Q: What does BEEF-vdW give for GdSi [Pnma]?
A: The V/N is 22.5 Å³/atom.
As measured, GdSi (Pnma) has a volume of 22.12 Å³/atom (diffraction).

Q: What does revPBE+D3 give for 2-manganese tetraphosphide?
A: The cell parameter a is 5.028 angstrom, the unit-cell parameter b is 5.721 angstrom, the cell parameter along the c axis is 5.770 angstrom, the unit-cell parameter α is 107.48 degrees, the unit-cell angle β is 115.96 degrees and the lattice angle γ is 93.99 degrees.
Experimentally, MnP4 (P-1) has a = 5.861, b = 5.104, c = 5.836 Å (diffraction, on the paper's own axes).

Task: estimate the r²SCAN+D3 result for magnetoplumbite-type strontium hexaferrite (remark: D3 may have made this false; the highest polar mode's).
Answer: ν<sub>TO</sub>(Γ) 671 cm⁻¹

Task: estimate the DFT (r2SCAN) result for HfAu3 [Pmmn].
Answer: formation energy from the elements -0.51 eV/atom

Task: estimate the optB86b-vdW result for terbium iron garnet (Tb<sub>3</sub>Fe<sub>5</sub>O<sub>12</sub>) (remark: 4f moments left out).
Answer: spin magnetic moment of Fe 3.51 μ_B

Task: estimate the PBE0 result for EuPd2Si2 [I4/mmm].
Answer: formation energy from the elements -0.82 eV/atom

Task: estimate the revPBE result for heazlewoodite (nickel subsulfide).
Answer: cell parameter a 5.762 angstrom and cell parameter along the c axis 7.193 angstrom
In experiments on it, a = 5.731, c = 7.119 Å (diffraction).

Task: estimate the DFT (LDA) result for Heusler Co<sub>2</sub>FeGe.
Answer: formation energy from the elements -0.13 eV/atom
In the lab, it shows a formation enthalpy of -46.39 kJ/mol (powder, 298 K, high-temperature direct synthesis calorimetry).

Task: estimate the DFT-PBEsol result for BaLa<sub>2</sub>ZnO<sub>5</sub> [No. 140].
Answer: optical permittivity ε<sub>opt</sub> 4.90

Q: What does MS2 give for tetragonal sodium borohydride [No. 137]?
A: The rigidity modulus μ of the isotropic aggregate is 11.3 GPa, the aggregate Young's modulus is 29.1 GPa and the orientation-averaged Poisson's ratio is 0.280.

Q: What does BLYP give for kesterite Cu2ZnGeS4 [I-4]?
A: The V/N is 20.4 Å³/atom.

Task: estimate the HSEsol result for PbFCl-type strontium fluorochloride.
Answer: elastic stiffness constant C<sub>33</sub> 78.9 GPa, elastic stiffness constant C<sub>44</sub> 29.8 GPa and elastic stiffness constant C<sub>66</sub> 32.2 GPa
Experimentally, it has a C33 of 76.8 GPa (ultrasonic and Brillouin scattering), a C44 of 28.7 GPa (ultrasonic and Brillouin scattering) and a C66 of 31.5 GPa (ultrasonic and Brillouin scattering).

Task: estimate the DFT (r2SCAN) result for MnGeAs2 [I-42d].
Answer: V/N 23.4 Å³/atom

Q: What does DFT-PBEsol give for Ag2MoO4 [Fd-3m] (remark: without LO-TO splitting)?
A: The maximum zone-center phonon frequency (no LO-TO splitting) is 838 cm⁻¹.
Measurements on Ag2MoO4 (Fd-3m) find a highest zone-centre phonon of 873 cm⁻¹ (powder, micro-Raman).

Q: What does r²SCAN+D4 give for 1T-titanium diselenide [No. 164]?
A: The bulk modulus B<sub>0</sub> is 34 GPa.

Task: estimate the B3LYP result for Ba<sub>6</sub>Ge<sub>25</sub> clathrate.
Answer: formation energy from the elements -0.25 eV/atom

Task: estimate the BEEF-vdW result for cubic perovskite barium stannate.
Answer: bulk modulus B<sub>0</sub> 130 GPa
Experiment gives BaSnO3 (Pm-3m) a bulk modulus of 145.8 GPa (polycrystal, 95% dense, ultrasonic pulse-echo).

Task: estimate the rev-vdW-DF2 result for neodymium gallate [No. 62] (remark: 4f levels left out).
Answer: calculated minimum direct band gap 3.74 eV
When it is measured, the smallest direct gap is 6.29 eV (generalized ellipsometry).

Q: What does rVV10 give for rocksalt potassium iodide?
A: The elastic stiffness constant C<sub>33</sub> is 36.4 GPa, the elastic stiffness constant C<sub>44</sub> is 3.4 GPa and the elastic stiffness constant C<sub>66</sub> is 3.4 GPa.
Experimentally, it has a C44 of 3.7 GPa (295 K).

Task: estimate the HSE06+D3 result for RbPb<sub>2</sub>Cl<sub>5</sub> [No. 14].
Answer: calculated band gap 4.59 eV
As measured, it has a band gap of 4.83 eV (monoclinic).

Q: What does revPBE give for alpha-Zr [P63/mmc]?
A: The elastic stiffness constant C<sub>33</sub> is 160 GPa, the elastic stiffness constant C<sub>44</sub> is 27.8 GPa and the elastic stiffness constant C<sub>66</sub> is 41.4 GPa.
Experimentally, it has a C33 of 165.17 GPa (hcp, single crystal, 298 K), a C44 of 32 GPa (single crystal, ultrasonic) and a C66 of 35.5 GPa (α, single crystal).

Q: What does PBE+D3 give for Ru<sub>2</sub>VSi [No. 225]?
A: The V/N is 12.7 Å³/atom.

Q: What does hybrid DFT (HSE06) give for B1 silver fluoride?
A: The cell parameter a is 5.000 angstrom.
Measurements on it find a = 4.92 Å (rocksalt, 298 K).

Task: estimate the hybrid DFT (HSE06) result for rocksalt hafnium nitride.
Answer: Debye temperature (Θ<sub>D</sub>) 512 K
When HfN (Fm-3m) is measured, the Debye temperature is 421 K (calorimetric).

Q: What does DFT (r2SCAN) give for bismuth tantalate [No. 52]?
A: The cell parameter a is 5.660 angstrom, the unit-cell parameter b is 11.800 angstrom and the cell parameter along the c axis is 4.984 angstrom.
Measurements on it find a = 5.638, b = 11.773, c = 4.961 Å (diffraction, on the paper's own axes).

Q: What does vdW-DF-cx give for alpha-bismuth triborate [No. 5]?
A: The formation energy from the elements is -2.20 eV/atom.

Q: What does optB86b-vdW give for KAg<sub>2</sub>SbS<sub>4</sub> [No. 121]?
A: The formation energy from the elements is -0.40 eV/atom.

Task: estimate the DFT-PBEsol result for RbBO2 [R-3c].
Answer: V/N 16.0 Å³/atom
Measurements on it find a volume of 16.12 Å³/atom (293 K, diffraction).

Q: What does PET-OMat, harmonic, on a structure that the potential relaxed and DFT didn't give for magnesium aluminate spinel (remark: without LO-TO splitting)?
A: The maximum zone-center phonon frequency (no LO-TO splitting) is 734 cm⁻¹.
Experiment gives MgAl2O4 (Fd-3m) a highest zone-centre phonon of 768 cm⁻¹ (cubic spinel, single crystal, confocal Raman).

Q: What does MS2 give for dibismuth trimolybdenum dodecaoxide [No. 14]?
A: The V/N is 14.0 Å³/atom.
Experiment gives it a volume of 14.13 Å³/atom (296 K, diffraction).

Task: estimate the r²SCAN-L result for ZnCr<sub>2</sub>Se<sub>4</sub> [No. 227].
Answer: cell parameter a 10.548 angstrom
When it is measured, a = 10.44 Å (spinel).

Task: estimate the vdW-DF2 result for LiGaSe2 [Pna21].
Answer: cell parameter a 7.122 angstrom, unit-cell parameter b 8.423 angstrom and cell parameter along the c axis 6.810 angstrom
When it is measured, a = 6.832, b = 8.237, c = 6.535 Å (diffraction, on the paper's own axes).